Calculated properties

- MgScCo4B4 [P4/mmm]: HSE06 density of states within about 0.4 eV of the Fermi level 0.280 states/eV per atom
- Zr3Te2 [I4/mmm], point defect Se_Te, 1 out of 10: r²SCAN+D3(BJ) density of states within about 0.4 eV of the Fermi level 0.581 states/eV per atom
- Ni5Cu3In4 [P3m1]: PBEsol density of states within about 0.4 eV of the Fermi level 0.556 states/eV per atom
- Co5Ni6Cu [Cmmm], point defect Fe_Co (site 2 of 3), 1 out of 15: PBEsol density of states within about 0.4 eV of the Fermi level 1.081 states/eV per atom, spin polarisation near the Fermi level -66.84 %, net spin moment of the cell 37.72 μB, largest spin moment on one atom 2.666 μB
- TaNbW2Se8 [P3m1], neutral point defect V_Se (site 2 of 8), supercell size: 36 atoms: OFR2 density of states within about 0.4 eV of the Fermi level 0.408 states/eV per atom
- Nb6Ag3Hg [Amm2]: HSE06 density of states within about 0.4 eV of the Fermi level 0.454 states/eV per atom, energy of mixing from Nb3Ag2 and Nb3Hg2 in the I4/mmm structure -21.96 meV/atom
- Heusler TiCo2Al [Fm-3m]: SOGGA density of states within about 0.4 eV of the Fermi level 0.580 states/eV per atom, spin polarisation near the Fermi level 36.82 %, largest spin moment on one atom 0.557 μB [lab value: ordered moment = 0.35 μB (for Co)]
- CaPd4P2 [P42/mnm], point defect Sc_Ca, 1 out of 4: HSE06 (remark: doubtful: it relaxed to a cell whose proportions differ from the given one's by over 8%) density of states within about 0.4 eV of the Fermi level 0.337 states/eV per atom
- Nb3Te4 [P63/m], Cu substituting for Nb, 1 in 12: PBEsol density of states within about 0.4 eV of the Fermi level 0.445 states/eV per atom
- Sc2TeS [P63/mmc]: r²SCAN+rVV10 density of states within about 0.4 eV of the Fermi level 0.386 states/eV per atom
- La2Cu3Ga [Fmmm], Pd substituting for Cu (site 2 of 2), 8.33% Pd: vdW-DF2 density of states within about 0.4 eV of the Fermi level 0.820 states/eV per atom
- Nb3B2 [P4/mbm], point defect Mo_Nb (6-fold site), 1 out of 18: LDA density of states within about 0.4 eV of the Fermi level 0.310 states/eV per atom